First-principles data

CN4Si2 (space group Aea2), shear strain of +2.25% between the [001] and [100] directions / DFT-PBEsol (remark: without LO-TO splitting) / highest phonon wavenumber at q = 0 (without LO–TO splitting): 2307 cm-1
MoN (space group P63/mmc), +1.2% biaxial strain in the (11-20) plane / hybrid DFT (HSE06) (remark: without LO-TO splitting) / highest phonon wavenumber at q = 0 (without LO–TO splitting): 620 cm-1
BiInMg (space group F-43m), under 3 GPa pressure / hybrid DFT (HSE06) (remark: without LO-TO splitting) / highest phonon wavenumber at q = 0 (without LO–TO splitting): 157 cm-1
V3Al (space group P4/mmm) / DFT (r2SCAN) (remark: without LO-TO splitting) / highest phonon wavenumber at q = 0 (without LO–TO splitting): 336 cm-1
La2MgO6Sn (space group R-3) / optPBE-vdW (remark: without LO-TO splitting) / highest phonon wavenumber at q = 0 (without LO–TO splitting): 642 cm-1 [observed: La2MgO6Sn (P21/c): highest zone-centre phonon = 668.6 cm⁻¹ (powder, Raman)]
B2Co3Y (space group P6/mmm) / HSEsol (remark: without LO-TO splitting) / highest phonon wavenumber at q = 0 (without LO–TO splitting): 614 cm-1
Al4AsP3 (space group I-42m), uniaxial strain ε = +1.2% along [001] / DFT (r2SCAN) (remark: without LO-TO splitting) / highest phonon wavenumber at q = 0 (without LO–TO splitting): 433 cm-1
Au5LaZn (space group I-4m2) / DFT-PBEsol (remark: without LO-TO splitting) / highest phonon wavenumber at q = 0 (without LO–TO splitting): 182 cm-1